## ullmannite-type IrBiTe, (001) surface, 13.0 Å slab
HSE06 hybrid DFT results
electron affinity χ: 4.3 eV

## Ti10Si7 (P-31m), Ga substitutional on Si (Ga_Si) (12-fold site), 1 out of 14
PET-MAD-S 1.6 (machine-learned potential) results
energy of substitution: 0.8 eV

## HfSnSSe3 (Pm), sheet, 1 monolayer
HSE06+D3(BJ) results
ionization potential (IP): 6.6 eV

## Y2SbTe (R-3m), neutral O at an interstitial site (O_i), supercell of 28 atoms
DFT (PBEsol) results
D(E) averaged from about 0.4 eV below to about 0.4 eV above E_F: 0.327 states/eV per atom

## Ca3Au4 (R-3), Ag substitutional on Au (Ag_Au) (site 1 of 3), 1 out of 16
DFT (PBEsol) results
energy of substitution: 0.8 eV

## Ba2PdPH (P21/m)
HSE06 hybrid DFT results
a: 6.913 Å
unit cell dimension b: 4.460 Å
c-axis lattice parameter: 8.721 Å
theoretical density: 5.366 g/cm³
mean nearest-neighbor separation: 2.386 Å
β angle of the conventional unit cell: 108.1 deg

## LaIr2Ge (I41/amd), neutral La vacancy defect (v_La), supercell of 32 atoms
r2SCAN meta-GGA results
D(E) averaged from about 0.4 eV below to about 0.4 eV above E_F: 0.447 states/eV per atom

## ordered Co2VSi0.5Ge1.5 (Amm2)
DFT (PBEsol) results
remark: doubtful
D(E) averaged from about 0.4 eV below to about 0.4 eV above E_F: 0.955 states/eV per atom
spin polarisation in the vicinity of the Fermi level: 0.51 %

## ordered Ga0.4Al0.6As0.6Sb0.4 (Imm2)
MS-B86bl results
direction-averaged hole mass m_h (harmonic mean): 0.178 mₑ

## FeGe5N6O3 (P1), far pair
HSE06 hybrid DFT results
a: 7.517 Å
unit cell dimension b: 7.613 Å
c-axis lattice parameter: 7.802 Å
minimum distance between the two iron atoms: 5.175 Å

## AlB3P4 (R3m), S substitutional on P (S_P) (site 3 of 4), 1 out of 16
r2SCAN+D3(BJ) results
remark: doubtful: it includes the strain energy of another functional's geometry
energy of substitution: -0.6 eV

## Cu4Zn3 (R-3)
HSE06 hybrid DFT results
D(E) averaged from about 0.4 eV below to about 0.4 eV above E_F: 0.215 states/eV per atom

## ordered Sr0.8Ca0.2Te (I4/mmm), (110) surface, 9.8 Å slab
HSE06 hybrid DFT results
mean nearest-neighbor separation: 3.249 Å
geometric slab thickness excluding atomic radii: 6.796 Å
separation of the closest pair of atoms: 3.088 Å

## YCo4Sn2Ge4 (I-42m), (100) surface, 9.8 Å slab
DFT-LDA results
remark: doubtful: it includes the strain energy of another functional's geometry
surface formation energy: 1.8 J/m2

## MnAlSi (P4/nmm), (100) surface, 9.5 Å film
HSE06 hybrid DFT results
remark: doubtful: it includes the strain energy of another functional's geometry
surface formation energy: 1.4 J/m2

## GaAlPSb (P2/m), neutral Ga-on-P antisite, 32-atom cell, from the pure elements
r2SCAN+D3(BJ) results
defect formation energy: 0.9 eV

## yttrium monocarbide (C2/m), neutral H at an interstitial site (H_i), C-rich environment, 24 atoms per supercell
vdW-DF3-opt2 results
remark: doubtful: it includes the strain energy of another functional's geometry
defect formation energy: -1.2 eV

## Sc3In2AlN6 (Amm2), Pb substitutional on In (Pb_In) (site 2 of 2), Pb doping level: 25%
rev-vdW-DF2 results
remark: doubtful
total spin moment m_s of the cell: 0.332 μB
largest on-site spin moment: 0.070 μB

## InGa5P6 (R3), Si substitutional on In (Si_In), 1 out of 4
r2SCAN+D3(BJ)-ATM results
remark: doubtful
energy of substitution: 1.3 eV

## 2H-moly disulfide, Cu substitutional on Mo (Cu_Mo), Cu doping level: 12.5%
DFT-LDA results
remark: doubtful
total spin moment m_s of the cell: 0.247 μB
largest on-site spin moment: 0.049 μB

## Pd4Ag3, (101) film, thickness ≈ 8 Å, indexed as {771} in the underlying cubic cell, Au substituted for the outermost Ag
HSE06 hybrid DFT results
D(E) averaged from about 0.2 eV below to about 0.2 eV above E_F: 0.405 states/eV per atom

## KNa2VO4 (I-42m), (100) surface, 5.7 Å slab
HSE06 hybrid DFT results
electron affinity χ: 1.7 eV

## perovskite calcium iridate, (001) surface, 7.9 Å slab
r2SCAN meta-GGA results
D(E) averaged from about 0.2 eV below to about 0.2 eV above E_F: 0.625 states/eV per atom

## MnFeCu2Te4 (P-42m)
HSE06 hybrid DFT results
remark: not the ground state; doubtful: it includes the strain energy of another functional's geometry
formation enthalpy: -0.2 eV per atom

## MgZn2O3 (P-3m1), (11-20) surface, 4.5 Å slab
HSE06 hybrid DFT results
calculated band gap E_g: 1.2 eV
lab value: MgZn2O3 (alloy, P63mc): band gap = 3.99 eV (film, optical transmission)

## antimony sulphoiodide (C2/m), neutral He at an interstitial site (He_i), supercell of 36 atoms
r2SCAN+D3(BJ) results
maximum host-atom displacement: 0.222 Å

## Au2Ag7Sn3 (Amm2), Ga substituting for Sn (next to 6 Ag and 6 Sn), 1 in 9
r2SCAN+SOC results
D(E) averaged from about 0.4 eV below to about 0.4 eV above E_F: 0.290 states/eV per atom

## FePt4Ni3 (I4/mmm)
DFT (PBEsol) results
remark: without LO-TO splitting
ω_max(Γ): 260 1/cm

## AlIn2N2Sb (Cm)
DFT (PBEsol) results
calculated band gap E_g: 0.0 eV

## NbMo (Pm-3m)
r2SCAN meta-GGA results
calculated band gap E_g: 0.0 eV

## Pu2Rh2In (P4/mbm), (100) surface, 7.4 Å film
DFT (PBEsol) results
D(E) averaged from about 0.2 eV below to about 0.2 eV above E_F: 3.025 states/eV per atom
spin polarisation in the vicinity of the Fermi level: 81.84 %
largest on-site spin moment: 4.881 μB

## Rh4Cu (I4/m), (110) surface, 8.4 Å slab
r2SCAN+SOC results
electron work function: 4.7 eV